Simulation summary

DFT-PBEsol gives zircon-type lutetium orthophosphate a polycrystalline shear modulus in the Voigt-Reuss-Hill approximation of 72.13 GPa, a Hill-averaged Young's modulus of 187.7 GPa, a C11 of 293.9 GPa, a C12 of 32.75 GPa and a C13 of 104.2 GPa. Experimentally, it has a shear modulus of 73.3 GPa (Hill average of elastic constants measured by Brillouin scattering), a Young's modulus of 192.1 GPa (Hill average of elastic constants measured by Brillouin scattering), a C11 of 320 GPa (Brillouin scattering), a C12 of 36 GPa (Brillouin scattering) and a C13 of 115 GPa (Brillouin scattering).
MACE-MPA-0 (machine-learned potential) predicts that Ta2VN3 (space group P-6) has a polycrystalline shear modulus in the Voigt-Reuss-Hill approximation of 68.28 GPa, a Hill-averaged Young's modulus of 187.4 GPa, a C11 of 330.2 GPa, a C12 of 248.1 GPa, a C13 of 150.3 GPa and a C33 of 437.9 GPa.
DFT-PBEsol predicts that cubic aluminium phosphide has a polycrystalline shear modulus in the Voigt-Reuss-Hill approximation of 46.04 GPa, a Hill-averaged Young's modulus of 117.4 GPa, a C11 of 128.4 GPa, a C12 of 66.20 GPa, a C44 of 59.86 GPa and a highest Gamma-point phonon wavenumber of the calculated cell of 435.1 cm^-1.
DFT-PBEsol predicts that aluminum antimonide (AlSb) (at 4 gigapascals) has a polycrystalline shear modulus in the Voigt-Reuss-Hill approximation of 28.55 GPa, a Hill-averaged Young's modulus of 75.50 GPa, a C11 of 96.16 GPa, a C12 of 58.09 GPa and a C44 of 37.47 GPa. In the lab, AlSb (F-43m) at ambient pressure shows a shear modulus of 31.9 GPa, a Young's modulus of 83 GPa (polycrystal, 298 K) and a C44 of 40.76 GPa. In the lab, AlSb (cubic ZnS structure, F-43m) at ambient pressure shows a C11 of 89.4 GPa. In the lab, AlSb (cubic, F-43m) at ambient pressure shows a C12 of 43.4 GPa.
DFT (LDA) gives NaCl-type strontium sulphide a polycrystalline shear modulus in the Voigt-Reuss-Hill approximation of 37.09 GPa, a Hill-averaged Young's modulus of 91.90 GPa, a C11 of 137.8 GPa, a C12 of 19.06 GPa, a C44 of 26.81 GPa and a ν_VRH of 0.239.
PET-OMAD-S (machine-learned potential) predicts that TiAl₂ (space group Fm-3m, No. 225) has a polycrystalline shear modulus in the Voigt-Reuss-Hill approximation of 13.87 GPa, a Hill-averaged Young's modulus of 38.94 GPa, a C11 of 81.19 GPa, a C12 of 60.99 GPa, a C44 of 17.14 GPa and a ν_VRH of 0.404.
DFT-PBEsol predicts that rocksalt barium sulphide (space group Fm-3m, No. 225) (at 4 gigapascals) has a polycrystalline shear modulus in the Voigt-Reuss-Hill approximation of 29.29 GPa, a Hill-averaged Young's modulus of 76.23 GPa, a C11 of 149.1 GPa, a C12 of 21.30 GPa and a C44 of 16.32 GPa.
DFT-PBEsol gives stannite Cu2CdSiTe4 (space group I-42m) a polycrystalline shear modulus in the Voigt-Reuss-Hill approximation of 22.82 GPa, a Hill-averaged Young's modulus of 60.27 GPa, a C11 of 75.99 GPa, a C12 of 46.79 GPa and a C13 of 46.31 GPa.
PET-OMAD-S (machine-learned potential) predicts that MoP (space group P-6m2) has a polycrystalline shear modulus in the Voigt-Reuss-Hill approximation of 111.8 GPa, a Hill-averaged Young's modulus of 286.5 GPa, a C11 of 301.5 GPa, a C12 of 126.3 GPa, a C13 of 185.7 GPa and a C33 of 427.4 GPa.
DFT-PBEsol gives hexagonal zinc(II) sulfide (ε_biax = +2.25% in the (0001) plane) a polycrystalline shear modulus in the Voigt-Reuss-Hill approximation of 33.41 GPa, a Hill-averaged Young's modulus of 86.35 GPa, a C11 of 114.5 GPa, a C12 of 49.17 GPa and a C13 of 40.16 GPa. Experiment gives unstrained ZnS (P63mc) a shear modulus of 33.3 GPa (single crystal), a Young's modulus of 87.3 GPa (single crystal), a C12 of 59 GPa (single crystal, ultrasonic) and a C13 of 50.9 GPa. Experiment gives unstrained ZnS (wurtzite (2H), P63mc) a C11 of 124 GPa (single crystal, 298 K).
PET-OMAD-S (machine-learned potential) predicts that Ti2NbRu3 (space group P4/mmm) has a polycrystalline shear modulus in the Voigt-Reuss-Hill approximation of 86.64 GPa, a Hill-averaged Young's modulus of 229.4 GPa, a C11 of 343.0 GPa, a C12 of 124.1 GPa, a C13 of 171.4 GPa and a C33 of 339.1 GPa.
PET-OMAD-S (machine-learned potential) predicts that silicon (Si) (at 2 gigapascals) has a polycrystalline shear modulus in the Voigt-Reuss-Hill approximation of 50.85 GPa, a Hill-averaged Young's modulus of 129.7 GPa, a C11 of 145.6 GPa, a C12 of 71.74 GPa, a C44 of 63.04 GPa and a ν_VRH of 0.276. Experiment gives Si (Fd-3m) a shear modulus of 66.6 GPa (isotropic aggregate from single-crystal data). Experiment gives Si (Fd-3m) at ambient pressure a Young's modulus of 160 GPa (300 K, nominal value). Experiment gives Si (cubic, Fd-3m) at ambient pressure a C11 of 165 GPa (single crystal, 298 K), a C12 of 64 GPa (single crystal, 298 K) and a C44 of 80 GPa. Experiment gives Si (diamond, Fd-3m) at ambient pressure a Poisson's ratio of 0.22 (single crystal).
DFT-PBEsol predicts that zincblende zinc(II) oxide (ε_biax = -2% in the (111) plane) has a polycrystalline shear modulus in the Voigt-Reuss-Hill approximation of 36.26 GPa, a Hill-averaged Young's modulus of 101.1 GPa, a strain energy of 8.064 meV per atom, a mean in-plane normal stress in the tension-positive convention of -4.742 GPa and a ν_VRH of 0.395. As measured, unstrained ZnO (P63mc) has a shear modulus of 45.6 GPa (polycrystal, 298 K), a Young's modulus of 129 GPa (approximate, value used for microwire) and a Poisson's ratio of 0.345 (isotropic average of measured elastic constants).
DFT (LDA) predicts that RbLiO (space group P4/nmm) has a polycrystalline shear modulus in the Voigt-Reuss-Hill approximation of 22.42 GPa, a Hill-averaged Young's modulus of 53.25 GPa, a C11 of 97.17 GPa, a C12 of 13.21 GPa and a C13 of 18.35 GPa.
DFT-PBEsol predicts that calcite LuBO3 (space group R-3c) has a polycrystalline shear modulus in the Voigt-Reuss-Hill approximation of 66.08 GPa, a Hill-averaged Young's modulus of 173.7 GPa, a C11 of 295.3 GPa, a C12 of 127.3 GPa and a C13 of 111.2 GPa.
PET-OMat-S (machine-learned potential) predicts that InAl₂N₂As (space group I-4m2, No. 119) has a polycrystalline shear modulus in the Voigt-Reuss-Hill approximation of 49.67 GPa, a Hill-averaged Young's modulus of 129.5 GPa, a C11 of 158.7 GPa, a C12 of 73.37 GPa, a C13 of 91.19 GPa and a C33 of 163.1 GPa.
PET-OMAD-S (machine-learned potential) gives rock-salt CsF (space group Fm-3m) (at 1 GPa) a polycrystalline shear modulus in the Voigt-Reuss-Hill approximation of 11.69 GPa, a Hill-averaged Young's modulus of 30.92 GPa, a C11 of 57.00 GPa, a C12 of 15.17 GPa, a C44 of 7.75 GPa and a ν_VRH of 0.323. In experiments on CsF (Fm-3m) at ambient pressure, the C12 is 12.45 GPa (300 K) and the Poisson's ratio is 0.318 (Voigt-Reuss-Hill average of Haussühl's measured elastic constants). In experiments on CsF (NaCl structure, Fm-3m) at ambient pressure, the shear modulus is 9.61 GPa (polycrystal, 298 K, Voigt-Reuss-Hill average of single-crystal constants, from single-crystal elastic constants), the Young's modulus is 25.41 GPa (polycrystal, 298 K, Voigt-Reuss-Hill average of single-crystal constants, from single-crystal elastic constants), the C11 is 44.06 GPa (single crystal, 298 K, adiabatic, ultrasonic) and the C44 is 7.03 GPa (single crystal, 298 K, adiabatic, ultrasonic).
PET-OMat-S (machine-learned potential) gives Ti₂VCN₂ (space group I4/mmm, No. 139) a polycrystalline shear modulus in the Voigt-Reuss-Hill approximation of 172.6 GPa, a Hill-averaged Young's modulus of 426.4 GPa, a C11 of 534.6 GPa, a C12 of 191.4 GPa, a C13 of 130.8 GPa and a C33 of 455.2 GPa.
DFT-PBEsol gives rocksalt cadmium(II) sulfide a polycrystalline shear modulus in the Voigt-Reuss-Hill approximation of 38.61 GPa, a Hill-averaged Young's modulus of 100.5 GPa, an energy relative to wurtzite of 84.91 meV per atom, a ν_VRH of 0.301, a polycrystalline longitudinal sound velocity of 4.716 km s⁻¹ and a speed of sound (shear waves, polycrystal) of 2.515 km s⁻¹. When CdS (P63mc) is measured, the shear modulus is 15 GPa, the longitudinal speed of sound is 4.5 km/s (single crystal, 300 K, piezoelectrically active mode) and the transverse speed of sound is 1.76 km/s. When CdS (hexagonal, P63mc) is measured, the Young's modulus is 42 GPa (polycrystal, 293 K) and the Poisson's ratio is 0.38 (293 K, polycrystal average from single-crystal data).
DFT-PBEsol gives ordered Cs₀.₅Li₀.₅F (space group P4/mmm, No. 123) a polycrystalline shear modulus in the Voigt-Reuss-Hill approximation of 13.94 GPa, a Hill-averaged Young's modulus of 36.44 GPa, a highest Gamma-point phonon wavenumber of the calculated cell of 281.4 cm^-1, a ν_VRH of 0.307, a polycrystalline longitudinal sound velocity of 3.765 km s⁻¹ and a speed of sound (shear waves, polycrystal) of 1.987 km s⁻¹.
DFT-PBEsol gives rhombohedral yttrium oxyfluoride a polycrystalline shear modulus in the Voigt-Reuss-Hill approximation of 67.96 GPa, a Hill-averaged Young's modulus of 176.2 GPa, a C11 of 240.1 GPa, a C12 of 104.7 GPa and a C13 of 100.9 GPa.
DFT-PBEsol predicts that YScInN3 (space group P3m1) has a polycrystalline shear modulus in the Voigt-Reuss-Hill approximation of 105.0 GPa, a Hill-averaged Young's modulus of 264.9 GPa, a C11 of 353.5 GPa, a C12 of 112.3 GPa and a C13 of 97.50 GPa.
DFT-PBEsol gives silicon dioxide (SiO₂) (space group Cc, No. 9) a polycrystalline shear modulus in the Voigt-Reuss-Hill approximation of 21.20 GPa, a Hill-averaged Young's modulus of 44.44 GPa, a ν_VRH of 0.048, a polycrystalline longitudinal sound velocity of 4.562 km s⁻¹ and a speed of sound (shear waves, polycrystal) of 3.143 km s⁻¹. In the lab, SiO2 (amorphous) shows a shear modulus of 31.1 GPa and a Poisson's ratio of 0.17. In the lab, SiO2 (amorphous, fused silica) shows a transverse speed of sound of 3800 m/s, or 3.8 km/s (298 K, approximate typical value). In the lab, SiO2 (amorphous, vitreous silica) shows a Young's modulus of 72 GPa. In the lab, SiO2 (phase not stated) shows a longitudinal speed of sound of 5.9 km/s (ceramic, density 2.63 g/cm3, plate impact tests).
PBEsol+D3(BJ) predicts that K8TeSe3 (space group Pm-3m) has a polycrystalline shear modulus in the Voigt-Reuss-Hill approximation of 8.74 GPa, a Hill-averaged Young's modulus of 23.17 GPa, a highest Gamma-point phonon wavenumber of the calculated cell of 170.8 cm^-1, an excess enthalpy over a mechanical mixture of Fm-3m K₂Te and Fm-3m K₂Se of 6.956 meV per atom, a ν_VRH of 0.326 and a polycrystalline longitudinal sound velocity of 3.603 km s⁻¹.
DFT-PBEsol predicts that defect chalcopyrite HgGa2S4 (space group I-4) has a polycrystalline shear modulus in the Voigt-Reuss-Hill approximation of 22.89 GPa, a Hill-averaged Young's modulus of 57.94 GPa, a C11 of 59.28 GPa, a C12 of 27.56 GPa, a C13 of 34.24 GPa and a C33 of 60.79 GPa.
DFT-PBEsol predicts that TiVRu₂ (space group Fm-3m, No. 225) has a polycrystalline shear modulus in the Voigt-Reuss-Hill approximation of 106.2 GPa, a Hill-averaged Young's modulus of 279.7 GPa, a highest Gamma-point phonon wavenumber of the calculated cell of 246.9 cm^-1, an excess enthalpy over a mechanical mixture of Pm-3m VRu and Pm-3m TiRu of 14.87 meV per atom, a ν_VRH of 0.317 and a polycrystalline longitudinal sound velocity of 6.561 km s⁻¹.
PET-OMAD-S (machine-learned potential) gives In₂AlPSb₂ (space group I-4m2, No. 119) a polycrystalline shear modulus in the Voigt-Reuss-Hill approximation of 24.66 GPa, a Hill-averaged Young's modulus of 63.62 GPa, a C11 of 89.53 GPa, a C12 of 22.70 GPa, a C13 of 39.57 GPa and a C33 of 72.28 GPa.
DFT (LDA) predicts that fluorite-type barium chloride has a polycrystalline shear modulus in the Voigt-Reuss-Hill approximation of 13.91 GPa, a Hill-averaged Young's modulus of 37.30 GPa, a C11 of 62.33 GPa, a C12 of 27.29 GPa, a C44 of 11.92 GPa and a highest Gamma-point phonon wavenumber of the calculated cell of 197.6 cm^-1.
DFT-PBEsol gives ordered Ge₀.₂₅Si₀.₇₅ (space group P3m1, No. 156) a polycrystalline shear modulus in the Voigt-Reuss-Hill approximation of 58.60 GPa, a Hill-averaged Young's modulus of 143.7 GPa, a C11 of 175.9 GPa, a C12 of 50.32 GPa and a C13 of 33.72 GPa.
PET-OMat-S (machine-learned potential) predicts that MoVC (space group P3m1, No. 156) has a polycrystalline shear modulus in the Voigt-Reuss-Hill approximation of 115.7 GPa, a Hill-averaged Young's modulus of 298.0 GPa, a C11 of 449.4 GPa, a C12 of 124.4 GPa, a C13 of 145.0 GPa and a C33 of 386.8 GPa.
DFT-PBEsol gives KLaS2 (space group R-3m) a polycrystalline shear modulus in the Voigt-Reuss-Hill approximation of 23.93 GPa, a Hill-averaged Young's modulus of 59.98 GPa, a C11 of 84.79 GPa, a C12 of 26.19 GPa, a C13 of 23.48 GPa and a C33 of 56.40 GPa.
DFT-PBEsol predicts that NaCl-type cesium iodide has a polycrystalline shear modulus in the Voigt-Reuss-Hill approximation of 4.44 GPa, a Hill-averaged Young's modulus of 11.61 GPa, a C11 of 24.94 GPa, a C12 of 2.63 GPa and a C44 of 2.12 GPa. When CsI (Pm-3m) is measured, the shear modulus is 7.4 GPa (298 K, Hill average of single-crystal elastic constants, ultrasonic). When CsI (cubic, Pm-3m) is measured, the Young's modulus is 18 GPa (293 K, polycrystal average from single-crystal data).